Calculated properties

r²SCAN+rVV10 gives cadmium hafnium nitride (CdHfN<sub>2</sub>) [I4<sub>1</sub>/amd] a theoretical electronic band gap of 1.02 eV.

HSE06@PBE predicts that gold(I) chloride [I4<sub>1</sub>/amd] (+1.5% equibiaxial strain in (001)) has a theoretical electronic band gap of 2.51 eV.

HSE06 gives lithium cadmium aluminum sulfide (LiCdAlS<sub>3</sub>) [Cm] a theoretical electronic band gap of 3.40 eV.

MS1 gives tetragonal scheelite bismuth vanadate a theoretical electronic band gap of 2.32 eV.

HSE06 gives cadmium beryllium zinc sulfide (CdBeZn<sub>2</sub>S<sub>4</sub>) [P3m1] a theoretical electronic band gap of 2.95 eV.

HSE06 predicts that AgAuNi<sub>10</sub> intermetallic [C2/m] (remark: doubtful: the cell isn't fully relaxed) has a theoretical electronic band gap of 0.00 eV.

rev-vdW-DF2 gives calcium ruthenium cadmium hydride (CaRuCdH<sub>6</sub>) [Cm] (cell parameters taken from BaRuCdH<sub>6</sub>) a theoretical electronic band gap of 1.43 eV.

LAK gives Cu<sub>3</sub>AsS<sub>4</sub> [P-43m] (uniaxial [110] strain of -2%) a theoretical electronic band gap of 0.00 eV. Experiment gives unstrained Cu3AsS4 (enargite, Pmn21) a band gap of 1.28 eV.

PBEsol predicts that NiSc<sub>2</sub>SiO<sub>6</sub> [R-3] has a theoretical electronic band gap of 1.54 eV.

HSE06+D3 predicts that MgCd3At8 [I-42m] has a theoretical electronic band gap of 2.34 eV.

r²SCAN+rVV10 gives alpha-tin (biaxially strained by +2.4% in the (001) plane, cell otherwise fixed) a theoretical electronic band gap of 0.00 eV. When unstrained Sn (Fd-3m) is measured, the band gap is 0 eV (at an unstated temperature).

HSE06 predicts that aluminum nickel phosphide (AlNiP) [P-6m2] (cell parameters taken from MgNiP) has a theoretical electronic band gap of 0.00 eV.

HSE06 gives magnesium sulfide [F-43m] a theoretical electronic band gap of 4.53 eV.

HISS+SOC predicts that HfTiGe4 [Amm2] (-2.4% biaxial strain in the (001) plane) has a theoretical electronic band gap of 0.00 eV.

HISS predicts that In<sub>7</sub>N<sub>2</sub>P<sub>4</sub>As [R3m] (uniaxial [11-20] strain of -0.75%) has a theoretical electronic band gap of 0.00 eV.

vdW-DF2 predicts that YLiSTe [R-3m] has a theoretical electronic band gap of 1.88 eV.